Calculated properties

Calculations on orthorhombic LiSi2N3 (Cmc2_1, No. 36) with DD-r²SCANH yield a lowest direct band-to-band transition energy minus band gap in DD-r2SCANH of 0.50 eV.
With DFT-r2SCAN, we obtain for tetragonal MgHf (P4/nmm, No. 129) an electron-phonon resistivity at 300 K of 16.3 μΩ cm.
Calculations on tetragonal Rb2HgO2 (I4/mmm, No. 139) with a calculation of effective masses (r²SCAN on HSE06's structure, without spin-orbit coupling) yield an average effective mass of holes with the r²SCAN functional of 3.86 m_0, a DOS effective mass of electrons mde of 3.16 m_0, a m*e along the lightest axis of 1.01 m_0, a heaviest principal electron mass of 1.27 m_0, a CB to CB+1 separation ΔE at the CBM k-point of 2.73 eV and a hole DOS mass of 7.11 m_0.
Calculations on monoclinic Ti2GeO6 (C2/m, No. 12) with DFT-r2SCAN yield a net magnetization of 0.00 μB per atom.
With DFT-r2SCAN, we obtain for hexagonal LaY (P-6m2, No. 187) a volume of 35.6 Å^3/atom.
With r²SCAN+rVV10 with independent particles and HSE06's gap, at long wavelengths, we obtain for tetragonal KBrCl4 (I4/mcm, No. 140) a static birefringence Δn (IPA) of 0.356 and an independent-particle refractive index in the long-wavelength limit of 2.14.
Calculations on monoclinic Mg2VN3 (Cc, No. 9) with DFT-HSE06 yield a calculated Eg of 2.58 eV.
With r²SCAN+rVV10, we obtain for TlC2O2 (C2/m) a volume of 16.0 Å^3/atom.
With DFT-r2SCAN, we obtain for zinc-blende palladium hydride a density ρ of 9.59 g/cm3, an atomisation energy per atom of 3.33 eV atom⁻¹ and a DOS at EF of 0.22 per eV per atom. Experimentally, PdH (Fm-3m) has a cohesive energy of 3.29 eV per atom.
Calculations on hexagonal YbCd2 (P6/mmm, No. 191) with phonons alone in r²SCAN, at 300 K yield a mean free path of conduction electrons at room temperature with the r2SCAN meta-GGA of 6.6 nm.
With DFT-r2SCAN, we obtain for orthorhombic La2O3 (lanthanum oxide) (Cmc2_1, No. 36) a static dielectric constant ε0 of 27.0. Experiment gives La2O3 (P-3m1) a static permittivity of 30 (approximate).
With r²SCAN+rVV10, we obtain for tetragonal TiMoO2(PO4)2 (P4/n, No. 85) a ΔEf of -2.53 eV atom⁻¹.
Calculations on Li15Cu8Si8 (F-43m) with DFT-r2SCAN yield a minimum ħω_p over polarizations of 6.44 eV, an integrated solar absorptance A_sol of an optically flat surface of 22 %, a −ε1/ε2 at 532 nm of 2.96, a R at 532 nm of 75 %, a light transmittance τv of a layer of thickness 10 nm under daylight illumination of 82 % and a polarization-dependent reflectance difference (532 nm) of 0 points.
With r²SCAN+rVV10 with independent particles and r²SCAN+rVV10's gap, where absorption reaches 1 per μm, we obtain for BiSBr (Pnma) (remark: by direct transitions alone, 0.12 eV above the indirect gap) a photon energy at α = 1 × 10⁴ cm⁻¹ of 2.31 eV.
Calculations on monoclinic AsOBr (C2, No. 5) with r²SCAN+rVV10 yield a density ρ of 4.02 g/cm3, an E_hull (compound itself excluded from the hull) of 1 meV per atom and an atomisation energy per atom of 3.40 eV atom⁻¹.
With DFT-r2SCAN, we obtain for Sc3Ti2N5 (R-3m) a minimum ħω_p over polarizations of 3.18 eV, an integrated solar absorptance A_sol of an optically flat surface of 52 %, a −ε1/ε2 at 633 nm of 0.00, a R at 633 nm of 17 %, a light transmittance τv of a layer of thickness 10 nm under daylight illumination of 69 % and a polarization-dependent reflectance difference (633 nm) of 3 points.
With DFT-PBEsol, we obtain for CsCl-type CaHg (Pm-3m, No. 221) (wavelength: 633, thickness: 10) a minimum ħω_p over polarizations of 6.41 eV, a median-to-maximum ratio of the plasma frequencies along the three principal axes of 1, a R at 633 nm of 69 %, a −ε1/ε2 at 633 nm of 1.22, a color coordinate L* of 82 and a color coordinate a* of 3.
With r²SCAN+D4, we obtain for rhombohedral PoS2 (R-3m, No. 166) a maximum phonon frequency ω_max at the Gamma point (no NAC) of 272 cm^-1, a frequency ω of the phonon with the highest Raman intensity of 272 cm^-1, a scattering efficiency S of the strongest band at Raman shifts above 50 cm⁻¹ of 13128.4 10⁻⁹ per cm and steradian, a combined scattering efficiency of all Raman peaks above 50 cm⁻¹ (longitudinal optical phonons omitted) of 19267.2 10⁻⁹ per cm and steradian and a contribution of the strongest Raman mode to the total peak area above 50 cm⁻¹ (without longitudinal optical modes) of 68 %.
Calculations on IrAl4Ge (I4/mcm) with DFT-r2SCAN yield a volume of 16.7 Å^3/atom.
Calculations on rock-salt scandium bismuthide (Fm-3m, No. 225) with DFT-PBEsol yield an ω_log of 14.1 meV and a λ⟨ω²⟩ of 43 meV².
Calculations on orthorhombic CuGe2P3 (Imm2, No. 44) with HSE06+D3 yield a volume of 18.5 Å^3/atom.
With r²SCAN+rVV10, we obtain for orthorhombic RhOCl (Pmmn, No. 59) a net magnetization of 0.00 μB per atom.
Calculations on orthorhombic Hf3Mo2ReGe3 (Amm2, No. 38) with isotropic Eliashberg theory in r²SCAN yield a r2SCAN superconducting transition temperature from isotropic Eliashberg theory of 9.9 K.
Calculations on Tc5ZnGa3Si6 (P1) with r²SCAN, of the electrons alone, at long wavelengths yield a refractive index n of 4.920 and a birefringence magnitude of 0.595.
Calculations on monoclinic GeNb2Te4 (P2_1/c, No. 14) (orbitals: Ge Nb Te) with r²SCAN+rVV10 yield a calculated isolated monolayer bandgap of 0.47 eV.
With DFT-HSE06, we obtain for O3-NaRhO2 a calculated Eg of 3.25 eV. Experiment gives it a band gap of 1.8 eV (298 K, UV-vis diffuse reflectance).
With r²SCAN+rVV10, harmonic, we obtain for Cs2ZrI6 (Fm-3m) (element: Cs) a minimum optical phonon frequency at q = 0 (r2SCAN, imaginary given as negative) of 17 cm^-1, a highest optical phonon frequency at the Gamma point calculated with r2SCAN without LO/TO splitting of 183 cm^-1, a lowest r2SCAN phonon frequency at zone-boundary points q = G/2 (negative if imaginary) of 19 cm^-1, a largest imaginary phonon frequency (r2SCAN, given as negative, 0 if none) of 0 cm^-1, an ω_max (r2SCAN) of 210 cm^-1 and a ⟨ωph⟩ (r2SCAN) of 73 cm^-1.
With PBEsol, for the best-conducting or the mean polarisation, we obtain for CaTl2Pb (I4/mmm) (wavelength: 532, thickness: 10) a lowest plasmon energy for the most conductive or the average polarisation of 10.20 eV.
With DFT-r2SCAN, we obtain for trigonal LaCuZnP2 (P3m1, No. 156) (remark: without LO-TO splitting) an ω_max(Γ) of 331 cm^-1.
With rev-vdW-DF2, we obtain for monoclinic AuICl4 (C2/m, No. 12) a net magnetization of 0.00 μB per atom.
With r²SCAN+rVV10, we obtain for trigonal AgTmTe2 (P3m1, No. 156) a volume of 30.8 Å^3/atom.
With DFT-r2SCAN, we obtain for cubic CuAs2 (Pa-3, No. 205) a net magnetization of 0.00 μB per atom.